Simulation summary

In experiments on GaIr (Pm-3m), the formation enthalpy is -86.6 kJ/mol, or -0.4488 eV/atom (298 K, direct synthesis calorimetry). r2SCAN gives CsCl-type GaIr (remark: doubtful: it includes the strain energy of another functional's geometry) a ΔEf of -0.4 eV per atom.